Computed values

SCAN gives HoMnO3 (P6_3cm) a volume of 12.1 Å³/atom. In experiments on HoMnO3 (P63cm), the volume is 12.43 Å³/atom (diffraction).
CAM-B3LYP predicts that rock-salt BaSe (Fm-3m) (on the r2SCAN+rVV10 structure) has a calculated band gap of 5.56 eV. In experiments on it, the band gap is 3.42 eV (NaCl type, single crystal, 2 K, indirect, X conduction band to Γ valence band).
B3LYP predicts that YNiAl (P-62m) has a lattice constant a of 7.048 Å and a lattice constant c of 3.890 Å. In the lab, it shows a = 7.045, c = 3.845 Å (hexagonal ZrNiAl type, 300 K, powder XRD).
r²SCAN gives CrF3 (R-3c) a formation energy of -3.11 eV/atom. When CrF3 (R-3c) is measured, the formation enthalpy is -1159 kJ/mol (hexagonal, 298 K).
OFR2 gives Sn2P2Se6 (P2_1/c) a formation energy of -0.25 eV/atom.
MS2 gives thiospinel CuRh2S4 a volume of 16.9 Å³/atom. Measurements on CuRh2S4 (Fd-3m) find a volume of 16.76 Å³/atom (diffraction).
MS2 gives PtS (P4_2/mmc) a lattice constant a of 3.479 Å and a lattice constant c of 6.114 Å. When it is measured, a = 3.47, c = 6.11 Å (cooperite, 298 K, X-ray diffraction).
HSE06+D3 predicts that KInSe2 (C2/c) (remark: it relaxed far from the starting structure) has a formation energy of -1.06 eV/atom.
rev-vdW-DF2 gives triclinic CuWO4 (P-1) an isotropic shear modulus of 52.3 GPa, an isotropic Young's modulus of 135 GPa, an isotropic Poisson's ratio of 0.288, an elastic constant C11 of 169 GPa, an elastic constant C12 of 102 GPa and an elastic constant C13 of 94.9 GPa.
B3LYP predicts that KTaO3 (Pm-3m) (on the r2SCAN structure) has a calculated least direct gap of 4.55 eV. Experiment gives it a smallest direct gap of 4.15 eV (295 K, spectroscopic ellipsometry).
PBE+D3 gives cubic Laves phase NbCr2 a formation energy of -0.03 eV/atom. As measured, it has a formation enthalpy of -20.9 kJ/mol.
vdW-DF-cx gives BeAl2O4 (Pnma) an elastic constant C33 of 494 GPa, an elastic constant C44 of 138 GPa and an elastic constant C66 of 140 GPa.
G0W0 and the Bethe-Salpeter equation, for the lowest exciton, which may be dark or indirect predicts that Na2Zn3(SeO3)4 (C2/c) (on the r2SCAN structure) has a calculated optical gap of 5.15 eV.
rVV10 gives orthorhombic OsB2 (Pmmn) an elastic constant C33 of 732 GPa, an elastic constant C44 of 190 GPa and an elastic constant C66 of 190 GPa.
HSE06+D3 gives Bi2Fe4O9 (Pbam) (remark: D3 may have made this false; in its own antiferromagnetic order) a magnetic moment of 0.00 μB/atom.
r2SCAN+D4 predicts that jeppeite (K2Ti6O13) (C2/m) has a lattice constant a of 15.577 Å, a lattice constant b of 3.779 Å, a lattice constant c of 9.122 Å and a cell angle β of 99.75 degrees.
LDA predicts that orthorhombic YF3 (Pnma) has a lattice constant a of 6.303 Å, a lattice constant b of 6.746 Å and a lattice constant c of 4.262 Å. Measurements on it find a = 6.354, b = 6.854, c = 4.395 Å (diffraction, on the paper's own axes).
r²SCAN gives sphalerite-type CuF a volume of 13.7 Å³/atom.
vdW-DF-cx predicts that KAsSe2 (Cc) has a lattice constant a of 7.744 Å, a lattice constant b of 10.442 Å, a lattice constant c of 12.626 Å and a cell angle β of 108.21 degrees.
B3LYP gives CsCuZrS3 (Cmcm) a volume of 25.6 Å³/atom.
PBE gives lead hexaferrite (PbFe12O19) a volume of 10.8 Å³/atom. In experiments on it, the volume is 10.44 Å³/atom (diffraction).
PBE0 predicts that KOs2O6 (Fd-3m) has a volume of 14.2 Å³/atom. Experiment gives it a volume of 14.25 Å³/atom (diffraction).
r2SCAN+rVV10, Reuss's bound, as under hydrostatic pressure gives gray As a bulk modulus of 28 GPa. In experiments on it, the bulk modulus is 63.1 GPa (298 K).
PBE+D3 predicts that Cd4As2Br3 (Pa-3) has a volume of 28.1 Å³/atom. When it is measured, the volume is 27.95 Å³/atom (150 K, diffraction).
HSEsol gives β-Ga2Se3 a lattice constant a of 6.644 Å, a lattice constant b of 11.666 Å, a lattice constant c of 6.621 Å and a cell angle β of 108.64 degrees. Measurements on Ga2Se3 (Cc) find a = 6.66 Å (diffraction structure determination, on the paper's own axes).
optB86b-vdW gives CsCl-type CsI an elastic constant C33 of 26.1 GPa, an elastic constant C44 of 8.7 GPa and an elastic constant C66 of 8.7 GPa. In experiments on it, the C44 is 6.4 GPa (CsCl structure, 298 K, adiabatic).
HSEsol predicts that Mg4Nb2O9 (P-3c1) has an electronic permittivity of 3.66.
B3LYP gives perovskite YFeO3 (remark: without LO-TO splitting) a highest zone-center phonon of 635 cm-1.
r2SCAN0 gives K3YF6 (P21/c) (remark: the highest of several in any direction) a LO phonon at Γ of 480 cm⁻¹.
SCAN predicts that spinel CdIn2O4 (Fd-3m) has a calculated least direct gap of 1.56 eV.
QSGW gives spinel Sn3N4 (using the r²SCAN-relaxed structure) a calculated band gap of 2.09 eV. As measured, it has a band gap of 1.6 eV (powder, soft X-ray absorption and emission spectroscopy).
HSE06+D3 predicts that Li2B4O7 (I4_1cd) has a volume of 8.7 Å³/atom. Experiment gives it a volume of 8.85 Å³/atom (diffraction).